formula & space group & system & method & remark & result & experiment \\
\hline
Sn2P2Se6 & P21/c & - & B3LYP & it relaxed far from the starting structure & calculated bandgap energy 2.80 eV & band gap 1.73 eV (single crystal) \\
monoclinic BaGa₄Se₇ (BGSe) & #7 & - & vdW-DF3-opt2 & - & formation energy per atom -0.86 eV per atom & - \\
hcp yttrium & #194 & - & rVV10 & - & unit cell dimension a 3.647 Å; unit-cell edge length c 5.675 Å & a = 3.647, c = 5.731 Å (α) \\
MnGeAs2 & I-42d & - & PBE+D3 & - & μ_spin(Mn) 3.60 Bohr magnetons & - \\
scheelite calcium tungsten oxide & - & r2SCAN-optimized structure & HSE06, changed by as much as spin-orbit coupling changes the semilocal one & - & calculated bandgap energy 5.66 eV & - \\
cubic boron arsenide & #216 & - & hybrid DFT (HSE06) & - & unit cell dimension a 4.772 Å & a = 4.777 Å (diffraction) \\
AlN (aluminum nitride) & - & - & vdW-DF-cx & - & polycrystalline shear modulus G 120 GPa; polycrystalline Young's modulus E 299 GPa; isotropic Poisson's ratio 0.250; stiffness matrix element C11 378 GPa; stiffness matrix element C12 135 GPa; stiffness matrix element C13 104 GPa & shear modulus 128 GPa (isotropic average), Young's modulus 350 GPa (hexagonal, ceramic, approximate), Poisson's ratio 0.25 (ceramic, 298 K), C11 402.5 GPa (wurtzite), C12 140 GPa, C13 100 GPa \\
TiN (titanium mononitride) & - & - & BLYP & - & unit cell dimension a 4.294 Å & a = 4.239 Å (293 K) \\
cubic BaTiO3 & Pm-3m & - & optB88-vdW & - & formation energy per atom -3.43 eV per atom & BaTiO3 (P4mm): formation enthalpy -1659.8 kJ/mol (298 K) \\
NbI5 & P-1 & - & hybrid DFT (HSE06) & - & formation energy per atom -0.52 eV per atom & NbI5 (phase not stated): formation enthalpy -268.6 kJ/mol (298 K) \\
chalcostibite CuSbS2 & Pnma & - & optB86b-vdW & - & unit cell dimension a 6.077 Å; b-axis lattice constant 3.801 Å; unit-cell edge length c 14.363 Å & a = 6.016, b = 3.797, c = 14.499 Å (powder XRD, on the paper's own axes) \\
fluorite uranium(IV) oxide & - & - & r2SCAN+D3 & - & bulk modulus 203 GPa & bulk modulus 212 GPa (cubic, 293 K, polycrystal average from single-crystal data) \\
rhombohedral nickel subsulphide & - & - & revTPSS & - & unit cell dimension a 5.671 Å; unit-cell edge length c 6.953 Å & a = 5.746, c = 7.134 Å (heazelwoodite, rhombohedral) \\
CdI2-type magnesium iodide & - & - & DFT (PBEsol) & - & volume 34.6 Å³ per atom & volume 34.18 Å³/atom (150 K, diffraction) \\
PbTaSe2 & P-6m2 & - & PBE+D3 & - & magnetization M 0.00 μ_B/atom & - \\
La2O2Te & I4/mmm & on the r2SCAN structure & G0W0 from r2SCAN, plus r2SCAN's shift by spin-orbit coupling & - & calculated smallest direct band-gap energy E_g,dir 3.66 eV & - \\
antifluorite magnesium stannide & - & - & RPBE & - & stiffness matrix element C33 68.8 GPa; stiffness matrix element C44 30.3 GPa; stiffness matrix element C66 30.3 GPa & C44 36.6 GPa (300 K) \\
demicheleite-(I) (BiSI) & Pnma & - & SCAN & - & unit cell dimension a 8.680 Å; b-axis lattice constant 4.167 Å; unit-cell edge length c 10.655 Å & a = 8.46, b = 4.14, c = 10.15 Å (diffraction, on the paper's own axes) \\
alpha-K₂Hg₃Sn₂S₈ & - & - & LAK & - & volume 29.1 Å³ per atom & volume 27.20 Å³/atom (293 K, diffraction) \\
perovskite sodium manganese trifluoride & - & - & MS2 & - & bulk modulus 66 GPa & - \\
double perovskite Ca₂AlTaO₆ & - & - & r2SCAN+rVV10 & - & ε(0) 20.4 & Ca(Al0.5Ta0.5)O3 (alloy, perovskite, P21/c): static permittivity 20 (ceramic, microwave frequency) \\
monoclinic Ag₃VO₄ (silver orthovanadate) & #15 & - & optB88-vdW & - & calculated bandgap energy 0.87 eV & - \\
orthorhombic Mo₂C (dimolybdenum carbide) & #60 & - & MACE-MPA-0 (a learned potential that was trained on PBE), at its own relaxed structure and not DFT's & - & formation energy per atom -0.12 eV per atom & formation enthalpy -52.3 kJ/mol (orthorhombic, 298 K) \\
ScOs2 & P63/mmc & - & rVV10 & - & μ_spin(Os) 0.00 Bohr magnetons & - \\